DFT results

r2SCAN predicts that Hf3Ge3N8 [R-3m] has a static dielectric constant of 24.0.

PET-OMAD-S (machine-learned potential) gives Ba4SSe3 [P4/mmm] (remark: without LO-TO splitting) a highest zone-center phonon of 190 cm-1.

r2SCAN predicts that W3Ti2CN4 [P3m1] has a formation energy of -0.89 eV/atom.

PET-MAD-S 1.6 (machine-learned potential) gives GaIn3Sc4Sr4 [I4mm] a shear modulus (Hill average) of 21.12 GPa, a Young's modulus (Hill average) of 53.30 GPa, a highest zone-centre vibration of the computed cell of 236.5 cm⁻¹, an energy of mixing from SrScIn and SrScGa in the P4/nmm structure of 11.03 meV/atom, a Poisson's ratio (Hill average) of 0.262 and a longitudinal speed of sound in a polycrystal of 3.965 km/s.

r2SCAN predicts that Li6KPO6 [R-3m] has a mean lattice thermal conductivity at 300 K of 10.49 W/(m K), a lattice thermal conductivity across the c axis at 300 K of 10.46 W/(m K), a lattice thermal conductivity along the c axis at 300 K of 10.54 W/(m K) and a mean lattice thermal conductivity at 300 K with a single isotope of each element of 10.66 W/(m K).

PET-OMAD-S (machine-learned potential) predicts that CoMn3 [Pm-3m] has a longitudinal speed of sound in a polycrystal of 7.230 km/s, a transverse speed of sound in a polycrystal of 4.011 km/s and an elastic Debye temperature of 614.2 K.

PBEsol predicts that NaRbTeCl6 [P312] (-1.2% uniaxial strain along [1-100]) has a lowest optical phonon at the zone centre (negative if imaginary) of 17.66 cm⁻¹, a mean electronic relative permittivity of 2.892 and a long-wavelength refractive index (mean over directions) of 1.700.

PBEsol predicts that YSm2Mg [P4mm] has a magnetic moment of 3.29 μB/atom.

HISS+SOC gives SnCa6Se2S6 [Fm-3m] a bulk modulus of 52 GPa.

HSE06 predicts that Mn4Mg4Si3Ge [I4mm] (+0.5% uniaxial strain along [110]) (remark: not the ground state) has a density of states within about 0.4 eV of the Fermi level of 0.282 states/eV per atom, a spin polarisation near the Fermi level of -17.41 % and a largest spin moment on one atom of 4.166 μB.

HSE06 predicts that ZnSn2CdO4 [Pm] has a formation energy of -1.18 eV/atom.

HSE06 gives ZnMgS2 [P3m1] (at 8 GPa) a calculated band gap of 3.99 eV.

r2SCAN gives GeSi2C2Sn [P3m1] (+5.4% shear strain between [1-100] and [11-20]) a density of states within about 0.2 eV of the Fermi level of 0.121 states/eV per atom, a Drude plasma energy (mean over directions) of 2.651 eV, a resistivity times mean free path, ρλ (mean over directions) of 43.24 10⁻¹⁶ Ω m², an energy relative to the unstrained cell of 10.70 meV/atom and a shear stress of 3.849 GPa.

TPSS predicts that Al2PdPt3Y2 [P3m1] (remark: doubtful: it includes the strain energy of another functional's geometry) has a formation energy of -1.09 eV/atom.

mBEEF gives YBiV2O8 [I-4m2] a calculated band gap of 3.15 eV. When Bi0.5Y0.5VO4 (alloy, I41/amd) is measured, the band gap is 2.7 eV (diffuse reflectance onset).

r2SCAN+D3(BJ) gives t-zirconium dioxide a calculated smallest direct gap of 4.719 eV. When ZrO2 (tetragonal, P42/nmc) is measured, the smallest direct gap is 5.87 eV (film, nanostructure, 5 nm layers in Al2O3 nanolaminate, Al2O3 absorption subtracted, optical transmission and reflection).

PBEsol predicts that AuSr2 [Cmce] (on the lattice of Ba2Au) has a calculated band gap of 0.00 eV.

PBEsol gives ZnCd3As4O14 [C2] (remark: doubtful: the cell and its end members may not have kept one structure) an energy of mixing from Zn2As2O7 and Cd2As2O7 in the C2/c structure of 1.014 meV/atom.

PET-OMAD-S+D3(BJ) (machine-learned potential) predicts that Pt2NaS3 [R-3m] has a volume of 18.7 Å³/atom.

SevenNet-0 (machine-learned potential) gives TaW3CN3 [P3m1] a formation energy of -0.14 eV/atom.

r2SCAN gives Ga2Ag2Sr [I4/mmm] a density of 6.722 g/cm³, a mean distance to the nearest neighbour of 2.749 Å, a lattice constant a of 4.666 Å, a lattice constant c of 10.05 Å and a mean distance from the Sr site to its 16 nearest neighbours of 3.479 Å.

PBEsol predicts that BaCsSb [P4/nmm] (remark: doubtful) has a hole mass (harmonic mean over directions) of 1.111 m_e.

MACE-MPA-0 (machine-learned potential) predicts that AlYAg [P63/mmc] has a volume of 21.8 Å³/atom.

PET-OMAD-S (machine-learned potential) predicts that AlIrOsHf [F-43m] has a longitudinal speed of sound in a polycrystal of 4.878 km/s, a transverse speed of sound in a polycrystal of 2.683 km/s and an elastic Debye temperature of 359.2 K.

HSE06 predicts that GaZn2Au6Hf3 [Immm] (on the lattice of Hf3Rh6Zn2Ga) has a calculated band gap of 0.00 eV.

PET-OMat-S (machine-learned potential) predicts that CoAgSn4 [P4/mmm] has a shear modulus (Hill average) of 17.52 GPa, a Young's modulus (Hill average) of 47.35 GPa, an elastic constant C11 of 81.49 GPa, an elastic constant C12 of 53.45 GPa, an elastic constant C13 of 35.91 GPa and an elastic constant C33 of 70.41 GPa.

optB86b-vdW predicts that SnBa4SiTe8 [Pm] (remark: doubtful: it includes the strain energy of another functional's geometry) has a formation energy of -1.08 eV/atom.

HSE06 predicts that CoMo [P4/mmm] has a calculated band gap of 0.00 eV.

rev-vdW-DF2 predicts that AsOBr [P4/nmm] has a lowest optical phonon at the zone centre (negative if imaginary) of -135.3 cm⁻¹.

PBEsol gives copper germanium telluride (Cu2GeTe3) [Imm2] (+2% biaxial strain in the (010) plane, other dimensions held) a calculated band gap of 0.00 eV.

SevenNet-l3i5 (machine-learned potential) predicts that GaCo2Y3 [P4/mmm] (on the lattice of Sc3Co2Ga) has a lowest optical phonon at the zone centre (negative if imaginary) of 49.65 cm⁻¹.

PBEsol+SOC gives Pd3Al [Pm-3m] a density of states within about 0.2 eV of the Fermi level of 0.800 states/eV per atom and a mean Fermi velocity of 3.444 10⁵ m/s.